beta-NaBH4 (P42/nmc): theory against experiment

### Lattice constant c
| source | value | notes |
|---|---|---|
| HSE06+D3 | 5.717 Å | calculated |
| B3LYP | 5.877 Å | calculated |
| HSEsol | 5.781 Å | calculated |
| r²SCAN | 5.791 Å | calculated |
| PBE+D3 | 5.765 Å | calculated |
| PBE0 | 5.836 Å | calculated |
| rev-vdW-DF2 | 5.818 Å | calculated |
| r2SCAN+D3 | 5.745 Å | calculated |
| HSE06 | 5.836 Å | calculated |
| PBE | 5.892 Å | calculated |
| r2SCAN+rVV10 | 5.766 Å | calculated |
| revTPSS | 5.815 Å | calculated |
| PBEsol | 5.805 Å | calculated |
| LDA | 5.665 Å | calculated |
| lab | 5.869 Å | 10 K, neutron powder diffraction |

### Bulk modulus
| source | value | notes |
|---|---|---|
| HSE06 | 20.1 GPa | calculated |
| PBEsol | 21.6 GPa | calculated |
| r²SCAN | 22.2 GPa | calculated |
| PBE0 | 20.2 GPa | calculated |
| revTPSS | 19.2 GPa | calculated |
| PBE | 19 GPa | calculated |
| AM05 | 17.7 GPa | calculated |
| LDA | 27 GPa | calculated |
| r2SCAN+D3 | 24.3 GPa | calculated |
| vdW-DF-cx | 20.3 GPa | calculated |
| BEEF-vdW | 19.1 GPa | calculated |
| B3LYP | 18.3 GPa | calculated |
| optB86b-vdW | 21.5 GPa | calculated |
| rev-vdW-DF2 | 21.3 GPa | calculated |
| lab | 22.2 GPa | tetragonal |

### Lattice constant a
| source | value | notes |
|---|---|---|
| PBE | 4.36 Å | calculated |
| r²SCAN | 4.283 Å | calculated |
| BEEF-vdW | 4.388 Å | calculated |
| PBE0 | 4.333 Å | calculated |
| optB88-vdW | 4.295 Å | calculated |
| HSEsol | 4.267 Å | calculated |
| PBEsol | 4.269 Å | calculated |
| revPBE+D3 | 4.226 Å | calculated |
| HSE06 | 4.326 Å | calculated |
| BLYP | 4.436 Å | calculated |
| r2SCAN0 | 4.287 Å | calculated |
| LDA | 4.161 Å | calculated |
| vdW-DF2 | 4.361 Å | calculated |
| revPBE | 4.488 Å | calculated |
| lab | 4.332 Å | low-temperature tetragonal, below 190 K, X-ray diffraction |